Computed values

AM05 gives Tl2SeO4 in Pnma (remark: it relaxed far from the starting structure) a lattice constant a of 8.045 angstrom, a unit cell dimension b of 5.871 angstrom and a c lattice constant of 11.697 angstrom. Measurements on Tl2SeO4 (Pnma) find a = 7.939, b = 6.084, c = 10.965 Å (diffraction, on the paper's own axes).

LAK gives Rb4GeP4S12 in C2/c a volume per atom of 27.9 Å^3/atom. Experiment gives it a volume of 27.35 Å³/atom (293 K, diffraction).

optB86b-vdW gives MnGeP2 in I-42d (remark: in its own antiferromagnetic order) a net magnetization of 0.00 μB/atom.

HSE predicts that half-Heusler BiPtLu has a ΔHf of -1.17 eV per atom.

PBE0 gives schafarzikite (FeSb2O4) (remark: the highest polar mode's) a zone-centre transverse optical phonon frequency of 711 1/cm.

B3LYP predicts that CsCl-type CsI in Pm-3m has a volume per atom of 54.2 Å^3/atom. Measurements on it find a volume of 47.62 Å³/atom (diffraction).

r²SCAN predicts that spinel Fe2ZnO4 has an E_coh of 4.80 eV per atom.

HSE06, corrected for spin-orbit coupling gives PtS in P42/mmc a theoretical direct band gap of 1.71 eV. In experiments on it, the optical gap is 0.8 eV (tetragonal, B17, polycrystal).

HSEsol predicts that ScTbO3 in Pnma has a lattice constant a of 5.675 angstrom, a unit cell dimension b of 7.844 angstrom and a c lattice constant of 5.390 angstrom. Experiment gives ScTbO3 (Pnma) a = 5.454, b = 5.723, c = 7.915 Å (orthorhombic perovskite, single crystal, Pbnm setting, on the paper's own axes).

GGA-PBE gives Cu2Cs3I5 in Pnma a volume per atom of 45.9 Å^3/atom. As measured, Cu2Cs3I5 (Pnma) has a volume of 42.61 Å³/atom (diffraction).

BEEF-vdW gives rocksalt TbN an elastic stiffness coefficient c33 of 318 GPa, an elastic stiffness coefficient c44 of 117 GPa and an elastic stiffness coefficient c66 of 117 GPa.

LAK gives ZnB12O14(OH)10 in P21/c a ΔHf of -2.05 eV per atom.

vdW-DF-cx gives NaGe3P3 in Pmc21 a ΔHf of -0.18 eV per atom.

HSE predicts that Ca2MgSi2O7 in P-421m has an electronic part of the relative permittivity (εel) of 2.65.

HSE gives CuGd2O4 in I4/mmm a theoretical direct band gap of 3.06 eV.

r2SCAN0 predicts that K2CeP2O8 in I41/amd has a ΔHf of -2.82 eV per atom.

r2SCAN+rVV10 gives EuB6 in Pm-3m a volume per atom of 10.2 Å^3/atom. Experiment gives it a volume of 10.51 Å³/atom (diffraction).

PBE0 gives monoclinic Li2ZrO3 in C2/c a lattice constant a of 5.397 angstrom, a unit cell dimension b of 8.994 angstrom, a c lattice constant of 5.407 angstrom and a crystallographic angle β of 112.66 degrees. In the lab, it shows a = 5.427, b = 9.031, c = 5.423 Å (powder X-ray diffraction, on the paper's own axes).

r²SCAN gives chalcopyrite GaCuTe2 a theoretical direct band gap of 0.71 eV. When GaCuTe2 (I-42d) is measured, the band gap is 1.24 eV (at about 300 K).

revPBE+D3 predicts that Na2In2GeSe6 in Cc has a ΔHf of -0.66 eV per atom.

vdW-DF3-opt2 predicts that tetragonal LaC2 has a ΔHf of -0.24 eV per atom. In experiments on LaC2 (I4/mmm), the formation enthalpy is -17 kcal/mol, or -0.246 eV/atom (298 K).

PBE0 predicts that LiGaO2 in Pna21 has a bulk modulus B0 of 94 GPa.

PET-OMat (a learned potential that was trained on PBE), at its own relaxed structure and not DFT's gives As2O5 in P212121 a ΔHf of -1.05 eV per atom. Experimentally, As2O5 (P212121) has a formation enthalpy of -220.2 kcal/mol.

HSEsol gives Ni2YB2C in I4/mmm an elastic stiffness coefficient c33 of 270 GPa, an elastic stiffness coefficient c44 of 70.2 GPa and an elastic stiffness coefficient c66 of 132 GPa. Experiment gives it a C33 of 261 GPa (300 K, ultrasound), a C44 of 64.3 GPa (77 K, ultrasonic phase method) and a C66 of 143 GPa (300 K, time of flight).

rVV10 predicts that delta-Er2S3 in P21/m has a lattice constant a of 10.142 angstrom, a unit cell dimension b of 4.001 angstrom, a c lattice constant of 17.643 angstrom and a crystallographic angle β of 98.62 degrees.

DFT-LDA gives Th3P4-type La3S4 an orientation-averaged shear modulus G of 41.6 GPa, an isotropic Young's modulus of 108 GPa, an aggregate Poisson's ratio of 0.304, an elastic stiffness coefficient c11 of 151 GPa, an elastic stiffness coefficient c12 of 62.4 GPa and an elastic stiffness coefficient c13 of 62.4 GPa.

r²SCAN predicts that Pt2Si in I4/mmm has a volume per atom of 15.5 Å^3/atom. As measured, it has a volume of 15.49 Å³/atom (diffraction).

vdW-DF2 predicts that La2O2(SO4) in C2/c has a ΔHf of -2.90 eV per atom.

r²SCAN predicts that Ta4Na2O11 in R-3c has a c lattice constant of 36.703 angstrom. When Ta4Na2O11 (R-3c) is measured, a = 6.209, c = 36.609 Å (natrotantite).

r2SCAN+D3 gives ZrAu2 in I4/mmm a lattice constant a of 3.550 angstrom and a c lattice constant of 8.787 angstrom. In experiments on ZrAu2 (I4/mmm), a = 3.53 Å (MoSi2 type).

LAK predicts that Na2CdGe2Se6 in Cc has a lattice constant a of 7.678 angstrom, a unit cell dimension b of 13.417 angstrom, a c lattice constant of 12.384 angstrom and a crystallographic angle β of 97.78 degrees.

HLE17 gives chalcopyrite MgSiP2 (r²SCAN-relaxed geometry) a theoretical direct band gap of 2.37 eV. In experiments on it, the band gap is 2.34 eV (chalcopyrite, UV-vis-NIR transmittance).